{"compound": "SnPbTe2", "space_group": "Pmma", "method": "AM05", "electronic DOS in a window of about ±0.4 eV centered on the Fermi energy [states/eV per atom]": 0.168}
{"compound": "Ge2SnF8", "system": "neutral F-site vacancy (V_F) (site 1 of 3) in a sheet, 33-atom cell", "method": "r²SCAN+rVV10", "cell spin magnetic moment [Bohr magnetons]": 1, "largest single-site spin moment (m_max) [Bohr magnetons]": 0.198}
{"compound": "Pd4ScBa2Sb3", "space_group": "P-4m2", "method": "HSEsol", "electronic DOS in a window of about ±0.4 eV centered on the Fermi energy [states/eV per atom]": 0.416}
{"compound": "Sc4KCs3Te8", "space_group": "Imm2", "method": "r²SCAN", "remark": "doubtful", "average electron effective mass [m_e]": 0.65}
{"compound": "Y2AgGa9", "space_group": "P4/mmm", "system": "neutral Ga vacancy (site 3 of 4), 24-atom cell, from the pure elements", "method": "LDA", "remark": "doubtful: it includes the strain energy of another functional's geometry", "defect formation enthalpy ΔHf [eV]": 1.00}
{"compound": "GaInP2", "space_group": "P3m1", "system": "(11-20) facet, 4.0 Å film", "method": "rev-vdW-DF2", "CBM depth below vacuum [eV]": 3.95}
{"compound": "Bi2Se2Te", "space_group": "R3m", "system": "nanosheet, 2 layers", "method": "r²SCAN+D3(BJ)", "calculated band gap [eV]": 0.69, "lab value": "bulk Bi2Se2Te (alloy, R-3m): band gap 0.25 eV (ARPES at 10-80 K)"}
{"compound": "ZrNi2Si2", "space_group": "I4/mmm", "system": "Pd substituting for Ni, 1 in 10", "method": "r²SCAN", "electronic DOS in a window of about ±0.4 eV centered on the Fermi energy [states/eV per atom]": 0.573}